DFT results

Q: What does PET-OMAD-S (machine-learned potential) give for zinc-blende GaN (space group F4̄3m)?
A: The volume is 11.4 Å³ per atom.
In experiments on GaN (P63mc), the volume is 11.52 Å³/atom (diffraction).

Task: estimate the WC result for Mg₄ZnSSeTe₃ (space group Cm).
Answer: volume 29.0 Å³ per atom

Task: estimate the hybrid DFT (HSE06) result for PdAuCu₂ (space group R3m).
Answer: volume 14.4 Å³ per atom

Task: estimate the LAK result for CaRu₂Ge₂ (space group I4/mmm).
Answer: volume 18.7 Å³ per atom

Q: What does MACE-MPA-0 (machine-learned potential) give for ScTi₂N₂ (space group Immm)?
A: The volume is 12.4 Å³ per atom.

Task: estimate the MACE-MPA-0 (machine-learned potential) result for Mg₄PdAg (space group P4/mmm) (remark: doubtful: it relaxed to a cell whose proportions differ from the given one's by over 8%).
Answer: volume 18.8 Å³ per atom

Task: estimate the PET-MAD-S 1.6 (machine-learned potential) result for Tl₂ZrBr₅I (space group I4mm).
Answer: volume 35.6 Å³ per atom

Q: What does PET-MAD-S 1.6 (machine-learned potential) give for Mg₃La (space group P6₃/mmc)?
A: The volume is 27.3 Å³ per atom.
Experimentally, Mg3La (Fm-3m) has a volume of 26.16 Å³/atom (diffraction).